Simulation summary

Q: What does DFT-r2SCAN give for ScCoSi (space group Pnma, #62)?
A: The volume is 14.5 Å³/atom.

Q: What does DFT-HSE06 give for zinc-blende BeTe?
A: The calculated band gap is 2.67 eV.
As measured, it has a band gap of 2.7 eV (zincblende).

Task: estimate the DFT-HSE06 result for AgSbSe (space group Pnma, #62).
Answer: calculated band gap 0.61 eV

Q: What does DFT-r2SCAN give for a (2 1 0) slab of HgAuSeF (space group Pmma, #51) (remark: perhaps lowered by a distortion)?
A: The surface energy is 0.11 J/m2.